First-principles data

PBEsol gives the (110) face of Mg2Sc2Co (#139) (8.8 Å slab) a largest spin moment on one atom of 0.000 μB.
r2SCAN+D3(BJ) gives MgCuZn2Se4 (#121) (remark: doubtful: it includes the strain energy of another functional's geometry) a formation energy of -0.74 eV per atom.
PET-OMat-S (machine-learned potential) gives the (110) surface of HfTiNbSn (P4mm) (9.9 Å film) a surface energy of 1.47 J/m².
HSE06 gives an antimony substitutional on tellurium (next to 3 Cd and 1 Hg) in MgCd2Hg4Te7 (#8) (on 1 of 21 sublattice sites) (remark: doubtful: it includes the strain energy of another functional's geometry) a substitution energy of 1.75 eV.
HISS gives SrZnGa2Sn (Imm2) a computed band gap of 0.00 eV.
SevenNet-l3i5 (machine-learned potential) predicts that a neutral vacant gallium site (4-fold site) in Sr2Pt4Ga3Bi (#21) (relative to the pure elements, supercell of 30 atoms) has a formation energy of 0.33 eV.
PBEsol gives the (110) face of WIr3Co2 (#12) (5.1 Å slab) a magnetic moment of 0.55 μB per atom.
r²SCAN gives the (110) face of La2AuGe (#225) (7.9 Å slab) a work function of 3.07 eV.
r²SCAN gives Co2AlGe (#225) a lattice constant a of 5.688 Å.
SCAN+rVV10 gives a neutral sulfur antisite on the tungsten site in a sheet of ordered W0.5Mo0.5S2 (supercell of 24 atoms) a computed gap between filled and empty levels of 0.399 eV.
r²SCAN predicts that the (110) face of WRuGe2 (#225) (6.5 Å slab) has a mean distance to the nearest neighbour of 2.578 Å, a distance between the film's outermost nuclei of 4.593 Å and a shortest distance between two atoms of 2.481 Å.
r²SCAN gives a copper substitutional on cobalt in FrCoF3 (#194) (on 1 of 6 sublattice sites) a lattice constant a of 6.391 Å, a lattice constant c of 5.267 Å and a change in volume per atom of -0.849 %.
r²SCAN predicts that WNi3Pt3Cu5 (#8) (remark: doubtful: the average over energy may be far from the value at the Fermi level itself, and can even change the other way) has a density of states within about 0.4 eV of the Fermi level of 0.545 states/eV per atom.
PET-OMat-S+D3(BJ) (machine-learned potential) predicts that a two-dimensional structure of NaTaBr6 (#12) (1 ML) has a formation energy of -1.26 eV per atom.
r²SCAN predicts that the (001) face of MgLa3Al (#63) (8.2 Å slab) has a computed band gap of 0.00 eV.
LDA gives a zinc substitutional on gold in Sr2Au (#140) (on 1 of 8 sublattice sites) a density of states within about 0.4 eV of the Fermi level of 0.799 states/eV per atom.
MACE-MPA-0 (machine-learned potential) predicts that CoNi4 (#12) has a volume of 10.9 Å³ per atom.
r²SCAN gives LaRhPdSbAs (#129) a formation energy of -1.08 eV per atom.
HISS predicts that the (110) face of Fe5Co3PdNi (#99) (7.6 Å slab) has a computed band gap of 0.00 eV.
PBEsol gives Ta4Nb2Si2C7P (Cm) (middle pair) a density of states within about 0.4 eV of the Fermi level of 0.362 states/eV per atom.
HISS+SOC predicts that a (10-10) surface slab of SrAl (t ≈ 12 Å, outermost Al atoms replaced with In) has a density of states within about 0.2 eV of the Fermi level of 0.780 states/eV per atom.
HSE06 predicts that a tantalum substitutional on germanium in MgGeAs2 (#122) (on 1 of 8 sublattice sites) (remark: doubtful: it includes the strain energy of another functional's geometry) has a substitution energy of 0.80 eV.
PET-OMat-S (machine-learned potential) predicts that Au2AgZn (#123) has a volume of 17.0 Å³ per atom.
HSE06 predicts that the (100) face of TaIrO4 (#12) (17.8 Å slab) has an electron affinity of 4.85 eV.
PBEsol predicts that Al substituting for Si in Ti3SiO8 (P2/m) (1 in 4) has a substitution energy of 0.70 eV.
WC gives a two-dimensional structure of VSiTe (#129) (1 ML) a work function of 4.51 eV.
r²SCAN gives the (010) face of HfNb3CN2 (#44) (11.1 Å slab) a density of states within about 0.2 eV of the Fermi level of 0.434 states/eV per atom.
Stillinger-Weber (force field) gives Zn4SeTeS2 (#8) a shear modulus (Hill average) of 35.41 GPa, a Young's modulus (Hill average) of 93.37 GPa, a highest zone-centre vibration of the computed cell of 431.5 cm⁻¹, an energy of mixing from Zn4SeTe3 and Zn4SeS3 in the Cm structure of 32.54 meV/atom, a Poisson's ratio (Hill average) of 0.318 and a longitudinal speed of sound in a polycrystal of 5.249 km/s.
HSE06 predicts that a two-dimensional structure of PbI2 (#156) (1 ML) has a computed smallest direct gap of 3.650 eV. When PbI2 (R-3m) is measured, the band gap is 2.98 eV (film, 1 layer, scanning tunnelling spectroscopy).
LDA gives a neutral Ga-on-Te antisite (site 3 of 3) in SbGaTe3 (P-1) (30-atom cell, from the pure elements) (remark: doubtful: it includes the strain energy of another functional's geometry) a formation energy of 0.77 eV.
r²SCAN predicts that the (100) face of CuInTe2 (#31) (8.8 Å slab) has an ionization energy of 4.79 eV.
PET-OMat-S (machine-learned potential) gives Y3Cu9ZnGa5 (#15) (far configuration) an interaction energy of the pair (negative for attraction) of -0.013 eV.